Crystal & Symmetry & System & Theory & Remark & Result & experiment \\
\hline
Co3Al2 & R-3m & +1.6% uniaxial strain along [0001], other dimensions held & r2SCAN & - & mean distance to the nearest neighbour 2.471 Å; shortest distance from Al to its first shell of neighbours 2.475 Å; longest distance from Al to its first shell of neighbours 2.616 Å & - \\
SnSrSe$_{2}$ & Pmc2$_{1}$, orthorhombic & - & r2SCAN & - & hole mass (harmonic mean over directions) 0.141 m_e & - \\
InZnF$_{6}$ & R$\bar{3}$, rhombohedral & -1.2% uniaxial strain along [0001] & r2SCAN & - & calculated band gap 0.00 eV & - \\
TiBaAs$_{2}$O$_{8}$ & P$\bar{3}$, trigonal & - & HSE06 & - & calculated smallest direct gap 4.853 eV & - \\
Sr$_{2}$Ge$_{3}$Se$_{8}$ & C2/m, monoclinic & - & PBEsol & - & volume 26.3 Å³/atom & - \\
dicobalt boride & Fddd, orthorhombic & spins alternating (100) planes & vdW-DF2 & - & density of states within about 0.4 eV of the Fermi level 1.202 states/eV per atom; largest spin moment on one atom 1.078 μB & Co2B (tetragonal CuAl2-type, I4/mcm): ordered moment = 0.8 μB (for Co) \\
Cu2CdSiS4 & Pmn21 & -0.75% biaxial strain in the (010) plane & HSE06 & - & lattice constant a 7.584 Å; lattice constant b 6.549 Å; lattice constant c 6.220 Å; density 4.255 g/cm³; mean distance to the nearest neighbour 2.227 Å; shortest distance from S to its first shell of neighbours 2.131 Å & Cu2CdSiS4 (Pmn21): a = 7.609, b = 6.481, c = 6.249 Å (single crystal, 296 K, single-crystal XRD, on the paper's own axes); unstrained Cu2CdSiS4 (orthorhombic, Pmn21): density = 4.27 g/cm³ (X-ray density) \\
benzene chromium tricarbonyl & P2$_{1}$/m, monoclinic & at 3 GPa & PET-OMat-S+D3(BJ) (machine-learned potential) & - & volume 9.4 Å³/atom & C9H6CrO3 (P21/m) at ambient pressure: volume = 11.10 Å³/atom (100 K, diffraction) \\
TlMnF3 & Pm-3m & +2% uniaxial strain along [001] & HSE06 & - & largest spin moment on one atom 4.620 μB & unstrained TlMnF3 (Pm-3m): ordered moment = 4.9 μB (for Mn, neutron powder diffraction) \\
Hf4ZrS5Se5 & P3m1 & - & r²SCANh & - & calculated smallest direct gap 1.798 eV & - \\
AuZn5 & P21/m & -2.25% biaxial strain in the (010) plane & r2SCAN & - & density of states within about 0.4 eV of the Fermi level 0.244 states/eV per atom; energy relative to the unstrained cell 6.446 meV/atom; mean in-plane stress, positive in tension -2.376 GPa & - \\
GaIn$_{2}$As$_{3}$ & Immm, orthorhombic & - & r²SCAN+D4 & - & density of states within about 0.2 eV of the Fermi level 0.544 states/eV per atom & - \\
Nb2AlN & P63/mmc & - & PBEsol & - & bulk modulus 207 GPa & - \\
ZnLiPtPd & I4/mmm, tetragonal & - & r2SCAN & - & elastic constant C44 72.59 GPa; Poisson's ratio (Hill average) 0.310; longitudinal speed of sound in a polycrystal 4.230 km/s; transverse speed of sound in a polycrystal 2.219 km/s; elastic Debye temperature 311.4 K & - \\
Sc$_{4}$SeO$_{2}$ & R$\bar{3}$m, rhombohedral & - & r2SCAN & - & volume 15.6 Å³/atom & - \\
C$_{4}$H$_{12}$F$_{4}$O$_{2}$Te$_{2}$Sn$_{2}$ & P$\bar{1}$, triclinic & - & rVV10 & - & hole mass (harmonic mean over directions) 3.971 m_e; shear modulus (Hill average) 6.76 GPa; Young's modulus (Hill average) 17.80 GPa; Poisson's ratio (Hill average) 0.317 & - \\
V$_{6}$ON$_{5}$ & I4/mmm, tetragonal & - & rMS-RPBEl & - & formation energy -0.68 eV/atom & - \\
CaNiN & P4/mmm & -1.6% uniaxial strain along [001] & r2SCAN & - & density of states within about 0.2 eV of the Fermi level 0.447 states/eV per atom; mean Fermi velocity 5.058 10⁵ m/s; energy relative to the unstrained cell 5.984 meV/atom; uniaxial stress, positive in tension -8.550 GPa & - \\
gallium vanadate & I4$_{1}$/amd, tetragonal & - & r2SCAN & - & hole mass (harmonic mean over directions) 1.884 m_e; median energy of the optical transitions 6.146 eV & - \\
Rh3Ni2 & R-3m & - & MACE-MPA-0 (machine-learned potential) & - & volume 13.1 Å³/atom & - \\
W$_{2}$SnHfO$_{10}$ & Cm, monoclinic & - & PBEsol & - & hole mass (harmonic mean over directions) 2.770 m_e & - \\
HfZrSnO6 & I4mm & - & r2SCAN & - & density 8.226 g/cm³; mean distance to the nearest neighbour 2.192 Å; lattice constant a 3.586 Å; lattice constant c 15.21 Å; mean distance from the Sn site to its 8 nearest neighbours 2.197 Å & - \\
Ba2Pd2TeSeO12 & C2 & - & r2SCAN & - & mean electron effective mass 1.62 m_e & - \\
Li$_{4}$Y$_{3}$Ge$_{4}$ & Immm, orthorhombic & - & MS-PBEl & - & density of states within about 0.4 eV of the Fermi level 0.237 states/eV per atom & - \\
Cd$_{3}$SbI$_{3}$ & Pm$\bar{3}$m, cubic & - & SCAN & - & density of states within about 0.2 eV of the Fermi level 0.266 states/eV per atom & - \\
Cd$_{3}$Au$_{8}$ & C2/m, monoclinic & on the lattice of Au8Ag3 & TM & - & calculated band gap 0.00 eV & - \\
PtNiMg$_{4}$S$_{8}$ & C2/m, monoclinic & +1.6% uniaxial strain along [100] & PET-OMAD-S (machine-learned potential) & - & volume 19.2 Å³/atom & - \\
AgSrO$_{2}$ & Cmmm, orthorhombic & - & revTPSS & doubtful: it includes the strain energy of another functional's geometry & formation energy -1.43 eV/atom & - \\
Sr4IrAg3 & R-3m & - & HSE06 & - & density of states within about 0.2 eV of the Fermi level 0.453 states/eV per atom; shear modulus (Hill average) 15.83 GPa; Young's modulus (Hill average) 41.02 GPa; elastic constant C11 53.08 GPa; elastic constant C12 27.69 GPa; elastic constant C13 18.91 GPa & - \\
Al$_{3}$GaInY$_{2}$As$_{7}$ & Cm, monoclinic & - & HSE06 & - & calculated smallest direct gap 1.845 eV & - \\
Ga$_{4}$NP$_{3}$ & P3m1, trigonal & at 6 GPa & GFN1-xTB (tight binding) & - & volume 18.9 Å³/atom & - \\
CsB$_{3}$S$_{5}$ & P1, triclinic & - & HSE06 & - & lattice constant a 5.487 Å; lattice constant b 6.073 Å; lattice constant c 7.149 Å; density 2.488 g/cm³; mean distance to the nearest neighbour 2.008 Å; shortest distance from Cs to its first shell of neighbours 3.562 Å & - \\